Simulation summary

## strontium monoxide [P4/nmm]
LDA results
cell volume per atom: 15.4 Å3/atom
experimental value: SrO (Fm-3m): volume 17.01 Å³/atom (diffraction)

## wurtzite ZnS [P63mc]
rSCAN results
harmonic mean of the directional hole effective masses: 0.471 mₑ
experimental value: hole mass 0.49 m_e (in the basal plane, top)

## InAuO [Cmme], -3% biaxial strain in the (100) plane
GGA-PBEsol results
cell volume per atom: 19.4 Å3/atom

## manganese metastannate [R3c], -1.5% biaxial strain in the (0001) plane
GGA-PBEsol results
unit-cell edge length a: 5.287 Å
c lattice constant: 14.33 Å
crystal density: 6.364 g/cm³
average nearest-neighbour interatomic distance: 2.049 Å
shortest Sn–neighbor distance in the first coordination shell: 2.051 Å
maximum first-shell bond length around tin: 2.129 Å

## cadmium metastannate [C2/m], -3% biaxial strain in the (010) plane, other dimensions held
GGA-PBE results
average nearest-neighbour interatomic distance: 2.045 Å
shortest Cd–neighbor distance in the first coordination shell: 2.129 Å
maximum first-shell bond length around cadmium: 2.191 Å

## ordered Nb0.5Ta0.5N [P-6m2]
WC results
D(E) averaged from about 0.2 eV below to about 0.2 eV above EF: 0.081 states/eV per atom

## VWO5 [I4mm]
GGA-PBEsol results
cell volume per atom: 16.5 Å3/atom

## W6Mo [Fmmm]
EAM (force field) results
cell volume per atom: 15.8 Å3/atom

## ordered Zr0.6Hf0.4O2 [C2/m]
MACE-MPA-0 (machine-learned potential) results
lowest zone-center optical phonon frequency (negative if imaginary): 81.49 cm^-1

## NbW2Mo [Pmmm]
GGA-PBEsol results
lowest zone-center optical phonon frequency (negative if imaginary): 154.6 cm^-1

## Rb4GeS4 [P-43m]
SevenNet-0 (machine-learned potential) results
arithmetic mean of the Voigt and Reuss shear moduli: 5.68 GPa
E_VRH: 14.42 GPa
stiffness matrix element C11: 19.21 GPa
stiffness matrix element C12: 5.97 GPa
stiffness matrix element C44: 5.13 GPa

## Pd3Fe [P4/mmm]
GGA-PBE results
remark: not the ground state
crystal density: 10.59 g/cm³
average nearest-neighbour interatomic distance: 2.745 Å
unit-cell edge length a: 3.902 Å
c lattice constant: 3.863 Å
⟨d⟩ from the Pd site to its 12 NNs: 2.750 Å

## PtNiGeSi [Pm]
GGA-PBE results
D(E) averaged from about 0.2 eV below to about 0.2 eV above EF: 0.364 states/eV per atom

## Hf2Ti3B2C3 [Cm], +1% biaxial strain in the (010) plane
GGA-PBE results
cell volume per atom: 12.0 Å3/atom

## In2AlAs2Sb [Imm2], +2.4% uniaxial strain along [001]
GGA-PBE results
E_strain: 2.643 meV/atom
axial stress under uniaxial loading (tensile positive): 1.194 GPa

## TaNbO5 [P2/m], +1% biaxial strain in the (100) plane, other dimensions held
GGA-PBEsol results
harmonic mean of the directional hole effective masses: 1.771 mₑ
E_strain: 2.773 meV/atom
direction-averaged in-plane stress σip (positive for tension): 4.085 GPa

## TaNbP2 [P3m1]
GGA-PBE results
cell volume per atom: 19.7 Å3/atom

## In2O3 [Pbcn]
GGA-PBE results
crystal density: 7.229 g/cm³
average nearest-neighbour interatomic distance: 2.165 Å
unit-cell edge length a: 8.069 Å
b lattice parameter: 5.577 Å
c lattice constant: 5.668 Å
shortest interatomic distance involving In: 2.159 Å
experimental value: a = 7.929, b = 5.482, c = 5.59 Å (powder, on the paper's own axes); In2O3 (phase not stated): density 7.179 g/cm³ (cubic)

## Hf2TiGeO8 [P2], +0.75% uniaxial strain along [001]
r²SCAN results
remark: doubtful
harmonic mean of the directional hole effective masses: 3.002 mₑ

## BiTaSe4 [I41/a]
GGA-PBE results
formation enthalpy: -0.34 eV atom⁻¹

## TiSnSe2S2, sheet, on the lattice of ZrSnSe2S2
GGA-PBEsol results
remark: doubtful
work function φ: 6.00 eV

## TiBiSc2O6 [R32]
PW91 results
cell volume per atom: 12.8 Å3/atom

## TbNiGe3 [Cmmm]
GGA-PBE results
cell volume per atom: 18.3 Å3/atom

## WCr3O8 [Cmmm]
GGA-PBEsol results
net spin moment: 0.66 μB/atom

## ZrSiC2 [P3m1], -0.8% biaxial strain in the (0001) plane
r²SCAN results
harmonic mean of the directional hole effective masses: 1.113 mₑ
E_strain: 1.827 meV/atom
direction-averaged in-plane stress σip (positive for tension): -2.788 GPa

## Zr2Co12As7 [P-6]
GGA-PBE results
net spin moment: 0.32 μB/atom

## CuPbSTe [R3m]
LDA results
B0: 53 GPa

## Mn2FePt3 [Cmmm], on the lattice of Mn2FeNi3
LDA results
remark: doubtful
D(E) averaged from about 0.2 eV below to about 0.2 eV above EF: 1.081 states/eV per atom

## VSnS2Se2 [P3m1], -1.6% biaxial strain in the (0001) plane
LDA results
calculated electronic band gap: 0.00 eV

## Cd2ZnS2Se [I-4m2], -1% biaxial strain in the (001) plane
WC results
cell volume per atom: 23.6 Å3/atom

## KBiHf2O6 [Amm2], at 15 GPa
rSCAN results
harmonic mean of the directional hole effective masses: 1.637 mₑ

## Zn2HgTe3 [I-4m2]
HSE06@PBE results
calculated minimum direct band gap: 1.266 eV